First-principles data

BiLiO3 (space group R-3c) was studied in MACE-MPA-0 (machine-learned potential), where its volume per atom equals 12 Å³ per atom.
CuPt-ordered AsGa2P (space group R3m) (-1% biaxial strain in the (0001) plane) was studied in MACE-MPA-0 (machine-learned potential), where its volume per atom equals 22 Å³ per atom.
Within GFN1-xTB (tight binding), MoS8SnW2 (space group P-6m2) (remark: doubtful: it relaxed to a cell whose proportions differ from the given one's by over 8%) is found to have a volume per atom of 17 Å³ per atom.
CCaO3 (space group Pnma) (+0.8% biaxial strain in the (001) plane) was studied in SevenNet-0+D3(BJ) (machine-learned potential), where its volume per atom equals 13 Å³ per atom. In experiments on unstrained CCaO3 (Pnma), the volume is 11.36 Å³/atom (diffraction).